With DFT-LDA, we obtain for Ga2Si2O7 (C2/m) a theoretical band gap of 3.71 eV.

Calculations on Al2VCr2N5 (R3m, no. 160) (lattice fixed to that of Hf2VCr2N5) with PBEsol+DMFT yield a largest lasting moment of a d shell in the paramagnet of 2.950 μB and a largest instantaneous moment of a d shell of 3.144 μB.

Calculations on MgTaPtAu (P4mm, no. 99) with LAK yield a density of states within about 0.4 eV of the Fermi level of 0.527 states/eV per atom.

With CAM-B3LYP, we obtain for CdAuF5 (P-1, no. 2) (-2.25% biaxial strain in (001), no Poisson relaxation) a theoretical smallest direct gap of 7.839 eV.

With r2SCAN meta-GGA, we obtain for CaNiF5 (Immm) a largest spin moment on one atom of 0.791 μB.

With r2SCAN meta-GGA, we obtain for MoSnPtTe6 (Cm, no. 8) a volume of 28.9 Å³/atom.

With DFT (PBEsol), we obtain for CsCuF6 (R-3, no. 148) ((10-10) plane strained biaxially by +1.5%) an energy relative to the unstrained cell of -0.077 meV/atom and a mean in-plane stress, positive in tension of 0.384 GPa.

With rVV10, we obtain for TaWSSe3 (P-3m1, no. 164) a theoretical band gap of 0.00 eV.

With DFT (PBEsol), we obtain for Rb2TeCl4Br2 (I4/mmm) a volume of 31.2 Å³/atom.

Calculations on TaZnAl2 (I-4m2, no. 119) with SevenNet-l3i5 (machine-learned potential) yield a shear modulus (Hill average) of 36.57 GPa, a Young's modulus (Hill average) of 99.98 GPa, an energy relative to the I4/mmm structure of -11.25 meV/atom, a Poisson's ratio (Hill average) of 0.367, a longitudinal speed of sound in a polycrystal of 4.680 km/s and a transverse speed of sound in a polycrystal of 2.146 km/s.

Calculations on NpSi2 (C2/c) (+1.5% biaxial strain in the (001) plane) with HSE06 hybrid DFT yield a net moment of 0.00 μB/atom.

With HSE06 hybrid DFT, we obtain for SrSi2-type barium silicide ((001) plane strained biaxially by -1.2%) a volume of 24.8 Å³/atom. Experiment gives unstrained BaSi2 (P-3m1) a volume of 25.20 Å³/atom (diffraction).

Calculations on AgAuCaO2 (C2/c) with r2SCAN meta-GGA yield a volume of 17.1 Å³/atom.

With r2SCAN+rVV10, we obtain for RuAl2 (Fddd) (+2% biaxial strain in the (001) plane, other dimensions held) a theoretical smallest direct gap of 1.267 eV.

With DD-r2SCANH, we obtain for C7H10O5 (P2_1, no. 4) (under an applied pressure of 1.5 GPa) a theoretical band gap of 8.85 eV.

Calculations on Sr2Ca2Sb2S (I4/mmm) with PET-OMAD-S (machine-learned potential) yield a shear modulus (Hill average) of 25.58 GPa, a Young's modulus (Hill average) of 63.14 GPa, an elastic constant C11 of 94.86 GPa, an elastic constant C12 of 11.26 GPa, an elastic constant C13 of 13.85 GPa and an elastic constant C33 of 88.54 GPa.

With PET-MAD-S 1.6 (machine-learned potential), we obtain for Ag2CdSiS4 (I-42m, no. 121) an elastic constant C44 of 21.18 GPa, a Poisson's ratio (Hill average) of 0.372, a longitudinal speed of sound in a polycrystal of 4.271 km/s, a transverse speed of sound in a polycrystal of 1.930 km/s and an elastic Debye temperature of 230.2 K.

Calculations on InAl5As3Bi3 (P3m1, no. 156) with SOGGA11-X yield a volume of 28.4 Å³/atom.

With PBEsol+DMFT, we obtain for In6TaVO8 (Pmm2) (+0.8% biaxial strain in the (001) plane) a largest lasting moment of a d shell in the paramagnet of 0.000 μB and a largest instantaneous moment of a d shell of 1.485 μB.

With rSCAN, we obtain for MnAu2Ga (Fm-3m, no. 225) a density of states within about 0.2 eV of the Fermi level of 0.369 states/eV per atom, a mean Fermi velocity of 9.153 10⁵ m/s, a spin polarisation near the Fermi level of -23.26 % and a largest spin moment on one atom of 4.025 μB.

With HSE06 hybrid DFT, we obtain for Ti2V3Cu (R-3m, no. 166) an elastic constant C33 of 312.3 GPa, an elastic constant C44 of 76.20 GPa, a Poisson's ratio (Hill average) of 0.315, a longitudinal speed of sound in a polycrystal of 6.559 km/s, a transverse speed of sound in a polycrystal of 3.412 km/s and an elastic Debye temperature of 469.4 K.

Calculations on Mg2Ni2Si3 (C2/m, no. 12) (under uniaxial strain of +2% in the [100] direction, other dimensions fixed) with DFT-LDA yield a density of states within about 0.2 eV of the Fermi level of 0.301 states/eV per atom.

Calculations on Zr3IrCo2 (P-3m1) with DFT (PBEsol) (remark: not the ground state) yield a volume of 16.3 Å³/atom.

With r2SCAN-L, we obtain for LaAg5Te4 (C2/m) an energy of formation of -0.47 eV/atom.